1. orthorhombic Ba$_{3}$Tb$_{2}$P$_{4}$S$_{16}$ (No. 60): LAK V/N 26.0 Å³ per atom [experimental value: volume 24.74 Å³/atom (293 K, diffraction)]
2. CaFeSi2O6 (C2/c): BLYP lattice parameter a 10.118 angstrom, length of lattice vector b 9.088 angstrom, c lattice constant 5.318 angstrom, β 104.60 deg [experimental value: a = 9.843, b = 9.007, c = 5.24 Å (1.4 K, powder neutron diffraction, on the paper's own axes)]
3. hexagonal BaMnO$_{3}$ (No. 186): r2SCAN meta-GGA formation energy per atom -2.62 eV atom⁻¹
4. Cs$_{2}$AgBiCl$_{6}$ double perovskite: HSE06 hybrid DFT incompressibility 24 GPa
5. hexagonal YCo$_{3}$B$_{2}$ (No. 191): r2SCAN+D4 formation energy per atom -0.43 eV atom⁻¹
6. cubic Bi$_{4}$Si$_{3}$O$_{12}$ (No. 220): vdW-DF-cx elastic constant C$_{33}$ 146 GPa, elastic constant C$_{44}$ 50.5 GPa, elastic constant C$_{66}$ 50.5 GPa
7. rhombohedral CrBr$_{3}$ (No. 148): B3LYP (remark: it relaxed far from the starting structure) V/N 47.6 Å³ per atom [experimental value: volume 25.74 Å³/atom (diffraction)]
8. orthorhombic CsPbI$_{2}$Br (No. 62): revPBE+D3 theoretical E$_{g}$ (direct) 1.90 eV
9. C14 TiCr$_{2}$: HSE06+D3 lattice parameter a 4.825 angstrom, c lattice constant 7.621 angstrom [experimental value: a = 4.932, c = 7.961 Å (MgZn2 type (C14), high-temperature form)]
10. monoclinic Rb$_{3}$Nb$_{2}$AsSe$_{11}$ (No. 9): rVV10 theoretical E$_{g}$ (direct) 1.12 eV
11. bixbyite In$_{2}$O$_{3}$: B3LYP theoretical band-gap energy 2.74 eV [experimental value: optical gap 3.75 eV (direct, undoped)]
12. CaV2O6 (C2/m): revPBE (remark: it relaxed far from the starting structure) lattice parameter a 11.018 angstrom, length of lattice vector b 3.678 angstrom, c lattice constant 7.290 angstrom, β 99.98 deg [experimental value: a = 10.063, b = 3.674, c = 7.04 Å (powder, synchrotron X-ray diffraction, on the paper's own axes)]